Computed values

hybrid DFT (HSE06) run on AlZnNS (Pca2_1) finished: theoretical smallest direct gap = 3.99 eV
hybrid DFT (HSE06) run on B20 RuGe (P213) finished: theoretical smallest direct gap = 0.70 eV, theoretical fundamental gap including spin–orbit effects = 0.52 eV; vs observed: band gap 0.15 eV (B20 cubic, ceramic, electrical resistivity)
hybrid DFT (HSE06) run on In4CdCaSe4S4 (F-43m) finished: theoretical smallest direct gap = 1.66 eV
hybrid DFT (HSE06) run on HfPb2O4 (P4_2/mbc) finished: theoretical smallest direct gap = 3.42 eV, theoretical fundamental gap including spin–orbit effects = 3.24 eV, density ρ = 8.55 g/cm³, formation energy ΔEcp relative to the most competing phases = 6 meV atom⁻¹
hybrid DFT (HSE06) run on AlNaSiTeSe2S (P1) finished: theoretical smallest direct gap = 2.81 eV, theoretical fundamental gap including spin–orbit effects = 2.81 eV
DFT (r2SCAN) run on Hf3PbO8 (P2) finished: theoretical smallest direct gap = 2.93 eV
DFT (r2SCAN) run on AlLiCs2As2 (Ibam) finished: theoretical smallest direct gap = 1.96 eV
hybrid DFT (HSE06) run on IrSr2SbO6 (P2_1/c) finished: theoretical smallest direct gap = 1.89 eV, theoretical fundamental gap including spin–orbit effects = 1.79 eV
hybrid DFT (HSE06) run on Be3SeS2 (Cc) finished: theoretical smallest direct gap = 4.01 eV, theoretical fundamental gap including spin–orbit effects = 3.69 eV, density ρ = 3.11 g/cm³, formation energy ΔEcp relative to the most competing phases = 10 meV atom⁻¹
hybrid DFT (HSE06) run on Cu2GaAlTe4 (I-4) finished: theoretical smallest direct gap = 1.71 eV; vs observed: Cu2GaAlTe4 (alloy, I-42d): band gap 1.42 eV (nanostructure)
hybrid DFT (HSE06) run on Cu3Mn2TaO6 (C2/m) finished: theoretical smallest direct gap = 2.89 eV, density ρ = 6.23 g/cm³
hybrid DFT (HSE06) run on K3SiS3 (C2/m) finished: theoretical smallest direct gap = 4.09 eV, density ρ = 2.06 g/cm³, formation energy ΔEcp relative to the most competing phases = -8 meV atom⁻¹
hybrid DFT (HSE06) run on AlAgTeSe (I2_12_12_1) finished: theoretical smallest direct gap = 2.07 eV
hybrid DFT (HSE06) run on Ag5CsTe3 (P4_2/mnm) finished: theoretical smallest direct gap = 0.73 eV, theoretical fundamental gap including spin–orbit effects = 0.57 eV, density ρ = 6.81 g/cm³, formation energy ΔEcp relative to the most competing phases = -10 meV atom⁻¹
hybrid DFT (HSE06) run on PaON (Pnma) finished: theoretical smallest direct gap = 3.38 eV
hybrid DFT (HSE06) run on BaNb2O6 (P-31m) finished: theoretical smallest direct gap = 5.19 eV, theoretical fundamental gap including spin–orbit effects = 4.93 eV; vs observed: BaNb2O6 (C2221): band gap 3.84 eV (powder, diffuse reflectance)
DFT (r2SCAN) run on cubic perovskite HgCsF3 (Pm-3m) finished: theoretical smallest direct gap = 3.45 eV
hybrid DFT (HSE06) run on HfOS (P4/nmm) finished: theoretical smallest direct gap = 1.99 eV, theoretical fundamental gap including spin–orbit effects = 1.87 eV
DFT (r2SCAN) run on Cd4S7 (R3) finished: theoretical smallest direct gap = 1.77 eV
hybrid DFT (HSE06) run on Al2AgLiS4 (I-4) finished: theoretical smallest direct gap = 4.13 eV
r²SCAN+U run on Ti3GaO8 (P-1) finished: theoretical smallest direct gap = 0.55 eV
hybrid DFT (HSE06) run on ThCeO4 (R-3m) finished: theoretical smallest direct gap = 3.61 eV
hybrid DFT (HSE06) run on Th3P4-type Ti3N4 finished: theoretical smallest direct gap = 1.04 eV, density ρ = 5.27 g/cm³, formation energy ΔEcp relative to the most competing phases = 246 meV atom⁻¹
r²SCAN+U run on Ni5Ca2O12 (P-1) finished: theoretical smallest direct gap = 0.73 eV
hybrid DFT (HSE06) run on In2AgLiSe4 (P2/m) finished: theoretical smallest direct gap = 0.34 eV, theoretical fundamental gap including spin–orbit effects = 0.32 eV
DFT (r2SCAN) run on SiC (P6_3/mmc) finished: theoretical smallest direct gap = 3.37 eV; vs observed: SiC (3C, F-43m): smallest direct gap 5.8 eV (X5v-X1c critical point transition, assigned with band calculation, reflectivity)
hybrid DFT (HSE06) run on HfAlAcCaO6 (Pc) finished: theoretical smallest direct gap = 6.59 eV
hybrid DFT (HSE06) run on NbAlCa2O6 (R3) finished: theoretical smallest direct gap = 5.47 eV
r²SCAN+rVV10 run on 1T-ZrS2 finished: theoretical smallest direct gap = 1.80 eV
r²SCAN+U run on Ti5Ca6H4O14 (P1), spin-paired calculation finished: theoretical smallest direct gap = 2.75 eV
hybrid DFT (HSE06) run on Th6Pr4H6Se15 (P6_3/m) (remark: 4f levels left out) finished: theoretical smallest direct gap = 1.64 eV
DFT (r2SCAN) run on VMgO3 (P-1), spin-paired calculation finished: theoretical smallest direct gap = 0.73 eV